{"formula": "beta-Lu2Si2O7", "xc": "r2SCAN", "remark": "without LO-TO splitting", "ω_max(Γ) [cm-1]": 1107}
{"formula": "Ga3B2Bi5", "sg": "I-4m2", "xc": "r2SCAN", "mean atomic volume [Å3/atom]": 27.3}
{"formula": "CH2N4", "sg": "P1", "xc": "rVV10", "enthalpy of formation [eV atom⁻¹]": 0.15, "measured": "formation enthalpy = 236 kJ/mol (quoted from the NIST WebBook)"}
{"formula": "LiTiRhPb", "sg": "F-43m", "case": "+0.5% uniaxial strain along [001]", "xc": "MS-B86bl", "mean atomic volume [Å3/atom]": 16.1}
{"formula": "Ag3InSnBi", "sg": "R3", "xc": "MACE-MPA-0 (machine-learned potential)", "remark": "doubtful", "mean atomic volume [Å3/atom]": 23.5}
{"formula": "SrPt3Ag2", "sg": "P6/mmm", "xc": "HSE06", "remark": "doubtful: it includes the strain energy of another functional's geometry", "enthalpy of formation [eV atom⁻¹]": -0.46}
{"formula": "GaAl2BAs4", "sg": "R3m", "xc": "PET-OMat-S (machine-learned potential)", "elastic constant C44 [GPa]": 38.68, "Voigt-Reuss-Hill Poisson ratio ν_VRH": 0.251, "Vickers hardness H_V from an empirical formula [GPa]": 6.453, "polycrystalline longitudinal elastic wave velocity v_l [km s⁻¹]": 5.502, "aggregate shear-wave velocity V_S [km s⁻¹]": 3.172, "Debye temperature (elastic) [K]": 378.8}
{"formula": "Nb4WC2N3", "sg": "P-6m2", "xc": "r2SCAN", "mean atomic volume [Å3/atom]": 10.9}
{"formula": "YAlO3", "sg": "Pnma", "case": "-1.2% uniaxial strain along [100]", "xc": "r2SCAN", "longest Y bond length in the first coordination shell [Å]": 2.596, "average lateral strain [%]": 0.314}
{"formula": "AuAgIn4", "sg": "P4/mmm", "xc": "WC", "mean atomic volume [Å3/atom]": 23.9}
{"formula": "Bi4Sb2S3", "sg": "P-3m1", "case": "+2.25% biaxial strain in the (0001) plane", "xc": "rVV10", "mean atomic volume [Å3/atom]": 30.2}
{"formula": "Nb10SnPb", "sg": "C2/m", "xc": "r2SCAN", "a-axis length [Å]": 9.301, "b [Å]": 6.979, "unit-cell parameter c [Å]": 7.291, "calculated density [g/cm³]": 9.292, "average nearest-neighbor distance [Å]": 2.844, "conventional unit cell angle β [°]": 108.6}
{"formula": "La2AlGe", "sg": "C2", "xc": "r2SCAN", "a-axis length [Å]": 4.633, "b [Å]": 11.63, "unit-cell parameter c [Å]": 4.171, "calculated density [g/cm³]": 5.578, "average nearest-neighbor distance [Å]": 2.929, "mean nearest-neighbour (NN) distance of germanium for a coordination number of 2 [Å]": 2.628}
{"formula": "Hg2Mg2Se3Te", "sg": "P-4m2", "case": "+1.6% biaxial strain in the (100) plane, other dimensions held", "xc": "HSE06", "calculated minimum direct band gap [eV]": 0.863, "E(ε) − E(0) [meV per atom]": 4.735, "mean in-plane stress (negative in compression) [GPa]": 1.571}
{"formula": "HgAsAlSeTe3", "sg": "P1", "xc": "HSE06", "remark": "without LO-TO splitting", "ω_max(Γ) [cm-1]": 401}
{"formula": "SrH2GeO2BrCl", "sg": "Cm", "xc": "PBEsol", "conduction-band effective mass [m0]": 0.73}